DFT results

- ZrNCl (space group R-3m): r²SCAN+D3 average volume per atom 17.3 Å3/atom [lab value: volume = 17.29 Å³/atom (diffraction)]
- LiAgBaF6 (space group I-4): r²SCAN+rVV10 average volume per atom 14.7 Å3/atom
- Ca2ZnBi2 (space group Pmma): r²SCAN average volume per atom 29.8 Å3/atom
- TiSi2S4Cl3 (space group Pmma): r²SCAN average volume per atom 34.4 Å3/atom
- Li2V(PO4)F2 (space group C2): r²SCAN+U average volume per atom 9.8 Å3/atom
- AuO (space group P2_1/c): r²SCAN average volume per atom 14.8 Å3/atom
- Ni7O8 (space group P-1): r²SCAN+U average volume per atom 9.5 Å3/atom
- CaSiF6 (space group R-3): PBE average volume per atom 15.4 Å3/atom
- Sc2MgAl (space group Fm-3m): r²SCAN average volume per atom 20.8 Å3/atom
- K4PtO2 (space group R-3m): HSE06 average volume per atom 21.6 Å3/atom
- CsLiMnO3 (space group Cmcm): r²SCAN+U average volume per atom 14.2 Å3/atom
- Ba2Mn2BiSb3 (space group Imm2): r²SCAN+rVV10 average volume per atom 31.1 Å3/atom